crystal  symmetry  measured  functional  remark  result
VNi5  P4/mmm, #123  -  HSE06  -  density of states within about 0.2 eV of the Fermi level 0.491 states/eV per atom; spin polarisation near the Fermi level -29.08 %; largest spin moment on one atom 1.063 μB
PtMnS4  P2/m, #10  -  r²SCAN+rVV10  not the ground state  mean distance from the S site to its 3 nearest neighbours 2.370 Å
RhBiS  P2_13, #198  -  r2SCAN  -  shear modulus (Hill average) 67.18 GPa; Young's modulus (Hill average) 169.7 GPa; elastic constant C11 231.8 GPa; elastic constant C12 62.78 GPa; elastic constant C44 57.59 GPa
LiHgBiF6  P3, #143  -  RPA@r²SCAN  doubtful: it includes the strain energy of another functional's geometry  energy of formation -2.27 eV/atom
scandium oxysulphide (Sc2O2S)  P-3m1, #164  Sc2O2S (P63/mmc): volume = 13.43 Å³/atom (diffraction)  N12  -  volume 13.1 Å³/atom
NbPtCu  P-6m2, #187  -  PBEsol  -  energy of formation -0.41 eV/atom
Zr2S3Te  P3m1, #156  -  rev-vdW-DF2  -  lowest optical phonon at the zone centre (negative if imaginary) 29.97 cm⁻¹
KBeSb  P-6m2, #187  -  MN12-L  -  mean electron mass 0.48 m_e